Calculated properties

Pd3FeAg2 (P4/mmm) by PBEsol+SOC => total magnetic moment per atom 0.62 Bohr magnetons per atom
Cu2CrScO4 (C2/m, No. 12) by HSE06 => total magnetic moment per atom 0.00 Bohr magnetons per atom
Li2RuCl6 (R-3, No. 148) by r2SCAN+D3(BJ) => total magnetic moment per atom 0.22 Bohr magnetons per atom
CoNiAgCu (Pmm2) by optB88-vdW => total magnetic moment per atom 0.50 Bohr magnetons per atom
MnCo2In (Fm-3m, No. 225) by HSEsol => total magnetic moment per atom 1.89 Bohr magnetons per atom
HfTi2Au9 (P-3m1, No. 164) by optB88-vdW => total magnetic moment per atom 0.32 Bohr magnetons per atom
Au8Mn3Cu (C2/m, No. 12) by HSE06 => total magnetic moment per atom 1.12 Bohr magnetons per atom
ordered In0.5Al0.5TiSb2 (R3m, No. 160) by PBEsol => total magnetic moment per atom 0.18 Bohr magnetons per atom
CuMn2InS4 (I-42m, No. 121), on the lattice of CuMn2InSe4 by PBEsol+U => total magnetic moment per atom 0.00 Bohr magnetons per atom
CoNi3Ag2 (P2/m, No. 10), on the lattice of CoNi3Cu2 by PBEsol => total magnetic moment per atom 0.47 Bohr magnetons per atom
ScRuCo2C (P4/mmm), -1% biaxial strain in the (001) plane by TASK => total magnetic moment per atom 0.23 Bohr magnetons per atom
AgCuF6 (R-3), +2.4% biaxial strain in the (11-20) plane, other dimensions held by HISS => total magnetic moment per atom 0.00 Bohr magnetons per atom
NbCr3C4 (Pm-3m) by HSE06 => total magnetic moment per atom 0.86 Bohr magnetons per atom
TiNb2Mn3 (P4/mmm), -1% uniaxial strain along [100] by r2SCAN+rVV10 => total magnetic moment per atom 0.08 Bohr magnetons per atom
PdNiSb (F-43m, No. 216), on the lattice of AuNiSb by r2SCAN => total magnetic moment per atom 0.00 Bohr magnetons per atom
FeV (Pm-3m), -3% biaxial strain in the (001) plane by PBEsol => total magnetic moment per atom 0.35 Bohr magnetons per atom [experiment: unstrained FeV (Pm-3m): net moment = 0.41 μB/atom (roughly)]